DFT results

According to r2SCAN meta-GGA, Be7HgS5Se3 (space group P3m1) (remark: without LO-TO splitting) has a highest-frequency Γ mode without LO–TO splitting of 639 cm^-1.
According to DFT (PBEsol), Ag2Sc3Zn (space group P4/mmm) has a lowest Γ-point phonon frequency excluding acoustic modes (imaginary reported as negative) of 80.12 cm^-1.
At the DFT-LDA level, As2O6Pb (space group P-31m) shows a theoretical energy band gap of 2.18 eV.
At the r2SCAN meta-GGA level, η-manganese(II) nitride shows an electronic density of states near the Fermi level (within about 0.4 eV) of 0.307 states/eV per atom and a highest spin magnetic moment among all atomic sites of 3.540 μ_B. In the lab, Mn3N2 (I4/mmm) shows an ordered moment of 3.4 μB (for Mn, 11 K, neutron powder diffraction).
According to DFT (PBEsol), VW4Zr (space group F-43m) has a bulk resistivity at room temperature of 21.9 micro-ohm cm.
At the HSE06 hybrid DFT level, AlCo2Fe2 (space group R-3m) shows a single-crystal elastic constant C13 of 54.80 GPa, a single-crystal elastic constant C33 of 314.0 GPa, a single-crystal elastic constant C44 of 92.12 GPa, a highest spin magnetic moment among all atomic sites of 3.179 μ_B, a VRH Poisson's ratio of 0.213 and a longitudinal acoustic velocity (polycrystalline average) of 6.393 km s⁻¹.
At the r2SCAN+SOC level, NS3Y4 (space group I4/mmm) shows an electronic density of states near the Fermi level (within about 0.2 eV) of 0.354 states/eV per atom.
According to optB88-vdW, Ru2TaZr (space group P4/mmm) has an E_f of -0.49 eV/atom.
At the DFT (PBEsol) level, C2Nb2TaTi (space group P3m1) shows an E_f of -0.59 eV/atom.
At the HLE16 level, Al2CaO6Sn (space group R3) shows a mean high-frequency relative permittivity of 3.445, a n_avg (long-wavelength limit, mean over directions) of 1.856 and a birefringence (ne − no) of -0.072.
According to DFT (PBEsol), Au4MgTi (space group Cmmm) has a cell volume per atom of 16.7 Å3/atom.
According to DFT-LDA, Hg4Se4TeZn (space group Imm2) has an E_f of -0.25 eV/atom.